Simulation summary

formula	space group	system	theory	remark	theoretical E_gap [eV]	measured
GaHg2CuSe3S	Cm, no. 8	-	hybrid DFT (HSE06)	-	0.65	-
AgAuS (silver gold sulfide)	P2_1/m, no. 11	-2% biaxial strain parallel to (100)	r²SCANh	-	0.88	-
intermetallic YOs	P6_3/mmc, no. 194	-	HSE03	-	0.00	-
SrSc2HfO6 (strontium scandium hafnium oxide)	P-3m1, no. 164	-	DFT-LDA	-	3.20	-
intermetallic TaW2Ru	Pm, no. 6	-	LDA (VWN)	-	0.00	-
InSb (indium antimonide)	P4/nmm, no. 129	constrained to the InBi lattice	HSE06+D3(BJ)	-	0.00	unstrained InSb (F-43m): band gap 0.16 eV
Mg2CuAlSe4	I-42m	+3% biaxial strain in the (100) plane	DD-r²SCANH	-	3.15	-
Al2CaGe2O8	P-3, no. 147	-	hybrid DFT (HSE06)	-	5.67	-
Rb2Cu2HfS4 (rubidium copper hafnium sulfide)	C222, no. 21	ε_[001] = +1.5%, uniaxial	HSEsol	doubtful: the k-points may have missed a band edge, or a crossing of bands	3.17	-
Sn3Se4TeS	Cm, no. 8	-	rVV10	doubtful: the gap is so narrow that the bands may be crossed or inverted	0.06	-
intermetallic MgZr2Rh	P4mm, no. 99	ε_[110] = +0.5%, uniaxial	WC	-	0.00	-
AuInSb2 (gold indium antimonide)	P4/mmm, no. 123	-	hybrid DFT (HSE06)	-	0.00	-
Tl4O4Cl2IBr	Fmm2	-	DD-r²SCANH+SOC	-	1.59	-
Ba4Zn3AgGe4 (barium zinc silver germanide)	I-42m, no. 121	-	DFT (PBEsol)	-	0.00	-
intermetallic NbNiCuAl	F-43m, no. 216	constrained to the ZrNiCuAl lattice	mBEEF	-	0.00	-
In2Ga5N7 (indium gallium nitride)	R3m, no. 160	-	HSEsol	-	1.38	-